Calculated properties

Task: estimate the rVV10 result for C6H7N3OS [P21/c] (at 3 GPa).
Answer: volume 9.0 Å³/atom
Measurements on C6H7N3OS (P21/c) at ambient pressure find a volume of 9.96 Å³/atom (294 K, diffraction).

Q: What does MACE-MPA-0 (machine-learned potential) give for B20 CrSi (under uniaxial strain of -4.5% in the [110] direction)?
A: The volume is 12.3 Å³/atom.
In experiments on unstrained CrSi (P213), the volume is 12.33 Å³/atom (diffraction).

Task: estimate the HSE result for YVSe4 [I41/a].
Answer: volume 24.9 Å³/atom

Task: estimate the PET-OMat-S (machine-learned potential) result for ScInGe [Cmcm, No. 63].
Answer: volume 21.1 Å³/atom

Task: estimate the GFN1-xTB (tight binding) result for Pd₇Ag [Fm3̄m, No. 225].
Answer: volume 16.2 Å³/atom

Q: What does HSE06+D3 give for C₅FeO₅ [C2/c, No. 15]?
A: The volume is 15.9 Å³/atom.
When it is measured, the volume is 16.01 Å³/atom (diffraction).

Task: estimate the GGA-PBEsol result for BaV₂PbO₆ [P4/mmm, No. 123] (remark: doubtful).
Answer: volume 11.6 Å³/atom

Q: What does HSE give for Zr4NbC5 [I4/m]?
A: The volume is 12.5 Å³/atom.